With r2SCAN meta-GGA, we obtain for Mn4BO7 (P6_3, #173) a largest local spin magnetic moment μ_spin of 4.290 Bohr magnetons. With DFT (PBEsol), we obtain for CdZnGe4O10 (Amm2) an electron effective mass of 0.21 m0. With PET-MAD-S 1.6 (machine-learned potential), we obtain for NaNbN2 (R-3m, #166) ((0001) biaxial strain, ε∥ = +3%, ε⊥ = 0) an elastic strain energy of 30.16 meV per atom and an average of the two in-plane principal stresses (tension taken as positive) of 12.85 GPa. Measurements on unstrained CdAl2S4 (I-4) find a band gap of 3.94 eV (single crystal, 85 K, transmittance and reflectance). With HSE06@PBE, we obtain for CdAl2S4 (Fd-3m, #227) (cell parameters taken from ZnAl2S4) a calculated smallest valence-to-conduction band gap at the same k-point of 3.537 eV. Calculations on Li2Pb2Mg2O5 (P-3m1) (on the lattice of Li2Ba2Mg2O5) with HSE06@PBE yield a calculated smallest valence-to-conduction band gap at the same k-point of 1.824 eV. With DFT-LDA, we obtain for a 2D slab of TaSnS4 (in-plane strain: +1.2%, biaxial) an electron work function of 5.75 eV. With rev-vdW-DF2, we obtain for WSTe (P-6m2, #187) an atomic volume of 21.9 Å³/atom. Calculations on ordered Cd0.5Hg0.5Se (P-4m2, #115) (at 3 GPa) with DFT (PBEsol) yield an atomic volume of 27.7 Å³/atom. Calculations on Ge2Si3 (Cm) (-3% biaxial strain in the (010) plane, other dimensions held) with DFT (PBEsol) (remark: doubtful: the gap is so narrow that the bands may be crossed or inverted) yield a calculated smallest valence-to-conduction band gap at the same k-point of 0.702 eV. Calculations on a 2D slab of ordered In0.5Ga0.5S with DFT (PBEsol) (remark: doubtful) yield an ionization potential (IP) of 6.55 eV. With DFT (PBE), we obtain for Sc2Al5BN8 (P3m1, #156) a calculated Eg of 2.71 eV. Calculations on CoAuAg2 (Pmm2, #25) with optB88-vdW yield an atomic volume of 16.2 Å³/atom. With PBE+U, we obtain for MnWO3F2 (Cmcm, #63) a formation enthalpy of -2.51 eV per atom. Calculations on EuMnO2 (R-3m) with r2SCAN+rVV10 (remark: not the ground state) yield a magnetic moment per atom of 2.93 μB per atom. In the lab, La (Fm-3m) shows a band gap of 0 eV (fcc, a metal, no gap). With r2SCAN+rVV10, we obtain for fcc La a calculated Eg of 0.00 eV. With GFN1-xTB (tight binding), we obtain for ordered Ge0.125Si0.875 (Cmm2, #35) a wavenumber of the lowest-lying optical phonon at the Brillouin zone centre (negative if imaginary) of 86.84 1/cm. Calculations on ScSbS3 (C2/m, #12) with DFT-LDA yield a formation enthalpy of -1.17 eV per atom. Calculations on CrFeB8 (P2/m, #10) with MACE-MPA-0 (machine-learned potential) yield a wavenumber of the lowest-lying optical phonon at the Brillouin zone centre (negative if imaginary) of 226.8 1/cm. Calculations on ordered Cd0.5Zn0.5S0.5Se0.5 (P3m1, #156) (cell parameters taken from HgZnSSe) with DFT (PBEsol) yield a G_VRH of 21.80 GPa, an isotropic Young's modulus in the Voigt–Reuss–Hill (VRH) scheme of 58.24 GPa, an elastic stiffness constant C11 of 88.19 GPa, an elastic stiffness constant C12 of 45.93 GPa and an elastic stiffness constant C13 of 39.03 GPa. With AM05, we obtain for InAl5As6 (P3m1) (+3.6% shear strain between [1-100] and [11-20]) a hole effective mass mh* harmonically averaged over directions of 0.248 m0, an elastic strain energy of 4.028 meV per atom and a σ_shear of 1.484 GPa. Calculations on NaCl-type NaH (under biaxial strain of +1% in the (001) plane) with DFT (PBE) yield a wavenumber of the lowest-lying optical phonon at the Brillouin zone centre (negative if imaginary) of 456.4 1/cm and a mean high-frequency relative permittivity of 3.129. Calculations on KCoO2 (Cmme, #67) ((001) biaxial strain, ε∥ = +3%, ε⊥ = 0) with DFT-LDA yield a largest local spin magnetic moment μ_spin of 2.245 Bohr magnetons, an elastic strain energy of 17.73 meV per atom and an average of the two in-plane principal stresses (tension taken as positive) of 6.720 GPa. With HSE06@PBE, we obtain for ordered W0.5Mo0.5Se0.5S0.5Te (P3m1, #156) (under biaxial strain of +1.5% in the (0001) plane) a calculated Eg of 0.56 eV. With MACE-MPA-0 (machine-learned potential), we obtain for Ti2W3 (C2/m, #12) a formation enthalpy of -0.04 eV per atom.